Simulation summary

## rhombohedral Al3Fe4Ti2 in R-3m, no. 166, no spin
DFT-r2SCAN results
V/N: 13.2 Å³ per atom

## trigonal GaCu2Sc3 in P-3m1, no. 164
DFT-r2SCAN results
magnetic moment: 0.00 μ_B/atom

## monoclinic CsCOF3 in P21/c, no. 14
DFT-r2SCAN results
bulk modulus B: 15 GPa

## monoclinic ZnAu2C4N4 in C2/c, no. 15
r²SCAN+rVV10 results
V/N: 16.8 Å³ per atom
experimental value: volume = 18.57 Å³/atom (293 K, diffraction)

## Rb2AgVSe4 in Fddd
DFT-HSE06 results
theoretical Eg^dir: 2.09 eV
theoretical band gap in the presence of spin-orbit coupling: 1.96 eV

## trigonal AlFe4Ge in P3m1, no. 156
DFT-r2SCAN results
largest site-resolved magnetic moment: 2.81 Bohr magnetons
saturation magnetization: 1.50 T
Fermi-level spin polarization magnitude: 57 %
energy of the lowest non-ferromagnetic order relative to the ferromagnetic state: 29 meV per magnetic atom

## Ti2O3 in C2/c
r²SCAN+U results
V/N: 10.8 Å³ per atom
experimental value: Ti2O3 (R-3c): volume = 10.53 Å³/atom (diffraction)

## orthorhombic Sc2TeSe2 in Fddd, no. 70, light: lamp, lifetime: 1, gap: HSE06, bands: semilocal
AMSET (on r²SCAN's bands) results
electron mobility μn in the solar cell: 70.4 cm2/V·s
hole mobility (μh) of the cell's absorber: 135.1 cm2/V·s

## tetragonal Pd2La2O5(121) in P42/m, no. 84
r²SCAN+rVV10 results
surface energy per unit area: 1.42 J/m²

## hexagonal GaY3N2 in P63/mmc, no. 194
DFT-r2SCAN results
formation energy from the elements: -1.44 eV atom⁻¹

## Ti3Co5 in Im-3m
DFT-r2SCAN results
bulk modulus B: 164 GPa

## KLiBeH4 in Pnma
DFT-HSE06 results
theoretical bandgap energy: 5.23 eV

## rhombohedral MnNiF6 in R-3, no. 148
r²SCAN+U results
theoretical Eg^dir: 3.00 eV

## rhombohedral Rh2Ge3 in R-3c, no. 167
DFT-r2SCAN results
formation energy from the elements: -0.28 eV atom⁻¹

## CuMnTeO6 in Pc
DFT-HSE06 results
theoretical bandgap energy: 1.00 eV

## tetragonal CrO5P in P4/n, no. 85
r²SCAN+U+rVV10 results
formation energy from the elements: -2.07 eV atom⁻¹

## MgFeO(BO3) in Pnma
r²SCAN+U results
bulk modulus B: 156 GPa

## orthorhombic VCdAgO4 in Cmcm, no. 63
DFT-r2SCAN results
bulk modulus B: 109 GPa

## monoclinic GaFeBi2O6(010) in Pc, no. 7
r²SCAN+U results
surface energy per unit area: 0.89 J/m²

## tetragonal RuLa4 in I41/amd, no. 141
DFT-r2SCAN results
formation energy from the elements: -0.24 eV atom⁻¹

## monoclinic Zr2HfC2(131) in C2/c, no. 15
DFT-r2SCAN results
surface energy per unit area: 1.90 J/m²

## monoclinic Nb2Zr2C3(31-1) in C2/m, no. 12
DFT-r2SCAN results
surface energy per unit area: 2.03 J/m²

## hexagonal Li3N in P6/mmm, no. 191
DFT-r2SCAN results
crystallographic density Dx: 1.33 g/cm^3
cohesion energy: 2.83 eV atom⁻¹
experimental value: density = 1.27 g/cm³ (hexagonal, 298 K)

## EuGe3 in P63/mmc
DFT-r2SCAN results
largest site-resolved magnetic moment: 6.78 Bohr magnetons
saturation magnetization: 0.00 T
Fermi-level spin polarization magnitude: 0.00 %
energy of the lowest non-ferromagnetic order relative to the ferromagnetic state: -13 meV per magnetic atom